Computed values

| Compound | Space group | Case | Theory | Remark | Result | measured |
|---|---|---|---|---|---|---|
| CoCu2Se2SiTe2 | C2 | - | r2SCAN | not the ground state | volume 23.3 Å³/atom | - |
| hafnium tantalum nitride (HfTa5N6) | P-6m2 | - | HSE06 | - | ΔEf -1.27 eV per atom | - |
| potassium gold selenide (KAuSe) | Cmcm | - | r2SCAN+SOC | - | volume 30.0 Å³/atom | volume = 29.27 Å³/atom (diffraction) |
| Se4Sn3Te2 | P-3m1 | -0.8% uniaxial deformation along [11-20] | rVV10 | - | lowest optical phonon frequency at Γ (imaginary shown as negative) 19.40 cm^-1 | - |
| ScW2B4 | Immm | - | BEEF-vdW | - | volume 10.1 Å³/atom | - |
| FOSb | Pna21 | - | HSE06+D3(BJ) | without LO-TO splitting | highest optical phonon frequency at Γ 741 cm^-1 | - |
| Pt-Ir-Cu compound PtIr2Cu3 | P-6m2 | +2.25% biaxial strain in (0001), no Poisson relaxation | MACE-MPA-0 (machine-learned potential) | - | lowest optical phonon frequency at Γ (imaginary shown as negative) 40.68 cm^-1 | - |
| Pt-Ga compound Pt8Ga | I4/mmm | - | r2SCAN | - | density of states N(E) averaged over approximately EF ± 0.2 eV 0.920 states/eV per atom | - |
| omega-Nb | - | -1.5% uniaxial deformation along [1-100] | EAM (force field) | - | lowest optical phonon frequency at Γ (imaginary shown as negative) -183.3 cm^-1 | - |
| In2GaAs2Sb | P-3m1 | +2.25% shear strain between [0001] and [1-100] | PBEsol | - | density of states N(E) averaged over approximately EF ± 0.2 eV 0.471 states/eV per atom; strain energy 1.169 meV per atom; shear stress σs 0.803 GPa | - |
| calcium cadmium bromide (CaCdBr2) | R-3m | - | r2SCAN | - | hole effective mass (harmonic mean over directions) 0.854 m_e | - |
| Li-Hf-Zn-In compound Li4Hf2ZnIn5 | I4/mmm | - | PET-OMAD-S (machine-learned potential) | - | G_VRH 24.22 GPa; isotropic Young's modulus in the Voigt–Reuss–Hill (VRH) scheme 62.42 GPa; highest Γ-point phonon frequency of the simulation cell 369.4 cm^-1; enthalpy of mixing ΔH_mix from the P4/mmm end members Li2HfZn3 and Li2HfIn3 7.761 meV per atom; VRH Poisson's ratio 0.288; longitudinal wave velocity of the polycrystalline aggregate 3.247 km/s | - |
| lanthanum nickel germanide (LaNiGe) | I41md | - | PET-OMat-S (machine-learned potential) | without LO-TO splitting | highest optical phonon frequency at Γ 230 cm^-1 | - |
| AgAuC2Ir2Lu4 | I4/mmm | - | HSE06 | - | calculated band gap 0.00 eV | - |
| Ca-Mg-Sc-Ag compound CaMg3Sc2Ag6 | I4mm | - | PBEsol | - | density of states N(E) averaged over approximately EF ± 0.4 eV 0.536 states/eV per atom; G_VRH 22.10 GPa; isotropic Young's modulus in the Voigt–Reuss–Hill (VRH) scheme 59.83 GPa; highest Γ-point phonon frequency of the simulation cell 234.9 cm^-1; enthalpy of mixing ΔH_mix from the P4/mmm end members Ca2ScAg3 and Mg2ScAg3 11.49 meV per atom; VRH Poisson's ratio 0.354 | - |
| Cu-Au-Ag compound Cu2Au2Ag | C2/c | - | PBEsol | - | lowest optical phonon frequency at Γ (imaginary shown as negative) 38.32 cm^-1 | - |
| MgZn4O5 | I-4 | - | SevenNet-l3i5 (machine-learned potential) | - | lowest optical phonon frequency at Γ (imaginary shown as negative) 130.3 cm^-1 | - |
| W2RuNi | P4/mmm | - | WC | - | volume 13.8 Å³/atom | - |
| HfWMo2Te8 | C2 | - | SCAN+rVV10 | - | density of states N(E) averaged over approximately EF ± 0.4 eV 0.510 states/eV per atom | - |
| Hf-Ta-Nb-Au compound Hf3TaNb2Au2 | I4mm | - | MS1 | - | ΔEf -0.30 eV per atom | - |
| lanthanum silver molybdenum oxide (LaAgMo2O8) | I-4 | 20 GPa | r2SCAN | without LO-TO splitting | highest optical phonon frequency at Γ 912 cm^-1 | - |
| stannite Cu2GeTe4Zn | - | -0.75% uniaxial deformation along [100] | r2SCAN | - | volume 27.1 Å³/atom | - |
| sodium zirconium bismuth telluride (NaZr2BiTe2) | R-3m | - | MACE-MPA-0 (machine-learned potential) | - | c44 23.41 GPa; VRH Poisson's ratio 0.319; longitudinal wave velocity of the polycrystalline aggregate 3.064 km/s; vt (polycrystal) 1.580 km/s; θD from elastic constants 173.0 K | - |
| Ru-Co-Al compound Ru3Co2Al5 | P2/m | - | MACE-MPA-0 (machine-learned potential) | - | bulk modulus 186 GPa | - |
| Hf2WIn | P4/mmm | - | r2SCAN | - | volume 20.0 Å³/atom | - |
| Br2Cl4GeRbSc | C2 | - | PBEsol | doubtful | conduction-band effective mass 8.76 m_e | - |
| barium phosphide (BaP) | P-62m | - | PBEsol | - | volume 32.1 Å³/atom | - |
| V-Pd compound VPd2 | Immm | - | r2SCAN | - | lowest optical phonon frequency at Γ (imaginary shown as negative) 137.4 cm^-1 | - |
| Ni-Au compound NiAu | P4/nmm | 8 GPa | PET-OMat-S (machine-learned potential) | - | volume 13.7 Å³/atom | - |
| Ca-La-Cu compound CaLaCu4 | Imm2 | - | r2SCAN | without LO-TO splitting | highest optical phonon frequency at Γ 194 cm^-1 | - |
| Ge3Si2Sn | Cm | biaxial ε∥ = -1%, (001) plane | r2SCAN | - | lattice parameter along the a axis 13.30 Å; unit-cell edge length b 4.011 Å; c 5.769 Å; ρ 4.676 g/cm^3; average nearest-neighbour interatomic distance 2.416 Å; shortest Sn–neighbor distance in the first coordination shell 2.587 Å | - |
| α-AuTi | - | sheared by +1.12% between the [110] and [001] axes | PBEsol | - | lowest optical phonon frequency at Γ (imaginary shown as negative) 104.8 cm^-1 | - |